Computed values

AgAlSiSe4 (I-4), uniaxial [001] strain of +2% / PET-OMAD-S (machine-learned potential) / volume: 23.8 Å³/atom
Sn2Cd4SeTe5 (P3m1) / r2SCAN / volume: 28.5 Å³/atom
NaCu2AsTe4 (I-42m) / PET-OMat-S (machine-learned potential) (remark: without LO-TO splitting) / highest zone-center phonon frequency: 192 cm-1
Sr3AsP (Pmmn) / HSE06 / volume: 32.3 Å³/atom
B4NP2As (Cm) / r2SCAN (remark: without LO-TO splitting) / highest zone-center phonon frequency: 901 cm-1
Rh2ZnIn (P4/mmm), constrained to the Rh2ZnAl lattice / BEEF-vdW / lowest optical phonon at the zone centre (negative if imaginary): 159.8 cm⁻¹
Cu3In2RhO6 (C2/m) / WC / mean electron effective mass: 0.55 m_e
Rb2AuI (Cmcm) / r2SCAN / mean electron effective mass: 0.61 m_e
Sc4PAsBi2 (P2/m), at 1 GPa / r2SCAN / volume: 22.8 Å³/atom
t-Se, (0001) plane strained biaxially by -3% / HSE06+D3(BJ) / calculated smallest direct gap: 1.472 eV; vs experiment: unstrained Se (P3221): smallest direct gap = 1.95 eV (at an unstated temperature)
MgZn4STe4 (I-4) / HSE06 (remark: without LO-TO splitting) / highest zone-center phonon frequency: 275 cm-1
Al2B4N3P3 (C222), uniaxial [100] strain of +1.5% / MN12-SX / calculated band gap: 1.10 eV
Tl3InP2Sb2 (C2), constrained to the Tl3InP2Bi2 lattice / PET-OMAD-S (machine-learned potential) (remark: without LO-TO splitting) / highest zone-center phonon frequency: 277 cm-1
Ni2AgSn2 (P3m1) / PBEsol / formation energy: -0.19 eV/atom
LaTeSe2O (P4/nmm) / r2SCAN / formation energy: -1.73 eV/atom
Ca3PCl3 (Pm), constrained to the Cd3PCl3 lattice / HSE06 / calculated smallest direct gap: 2.683 eV
PbSc2GeO6 (R3) / PBEsol / hole mass (harmonic mean over directions): 2.514 m_e / shear modulus (Hill average): 60.20 GPa / Young's modulus (Hill average): 159.9 GPa / elastic constant C11: 262.8 GPa / elastic constant C12: 128.3 GPa
delafossite AgInO2 (R-3m), uniaxial [11-20] strain of -2% / HSE06 / volume: 14.7 Å³/atom; vs experiment: unstrained AgInO2 (R-3m): volume = 14.63 Å³/atom (diffraction)
GePtO4 (P2/m) / PBEsol / lowest optical phonon at the zone centre (negative if imaginary): 141.5 cm⁻¹
Ag4RhCu (I422), constrained to the Mg4RhCu lattice / HSE06 / calculated band gap: 0.00 eV
1T-TiTe2, uniaxial [1-100] strain of +1.5% / LDA / volume: 25.5 Å³/atom; vs experiment: unstrained TiTe2 (P-3m1): volume = 26.76 Å³/atom (diffraction)
CsHgBiF6 (P312) / LDA / volume: 21.6 Å³/atom
Cs5CuSbAs (R3m) / PBEsol / bulk modulus: 16 GPa
BaCa3S4 (Cmmm), +4.5% shear strain between [001] and [100] / HSE06+BSE / refractive index at 589 nm with excitons: 2.422